| crystal | space group | system | theory | theoretical energy gap [eV] | measured |
|---|---|---|---|---|---|
| A15 PtV3 | - | +2% isotropic strain within the (001) plane | DFT-HSE06 | 0.0 | unstrained PtV3 (Pm-3n): band gap = 0 eV (a metal, no gap) |
| Sb2GaP3 | Immm, No. 71 | - | DFT-HSE06 | 0.0 | - |
| ZnSbAs | P3m1 | - | optPBE-vdW | 0.0 | - |
| PtRuIr2Ca4N4 | Fmmm, No. 69 | - | DFT-PBEsol | 0.0 | - |
| CsRbOsO4 | I-4 | - | SCAN+rVV10 | 1.8 | - |
| BiScSrBaO6 | R3, No. 146 | - | GW (G0W0 from r2SCAN) | 4.1 | - |
| MoNbSi2C4 | P3m1, No. 156 | - | DFT-PBEsol | 0.0 | - |
| ordered In0.5Al0.5P0.5As0.5 | P3m1, No. 156 | keeping the InAlPSb lattice | DFT-r2SCAN | 0.6 | - |
| foordite (Nb2SnO6) | - | uniaxially strained by -3.6% along [100], zero transverse strain | revTPSS | 1.5 | unstrained Nb2SnO6 (C2/c): optical gap = 2.3 eV (powder, diffuse reflectance) |
| Pt2VS3Se3 | Cm, No. 8 | - | DFT-HSE06 | 0.0 | - |
| NbTiLu2O7 | Cm, No. 8 | - | SCAN | 0.4 | - |
| ZnGaAlS4 | I-4 | at 0.5 GPa | HSE06@PBE | 4.1 | - |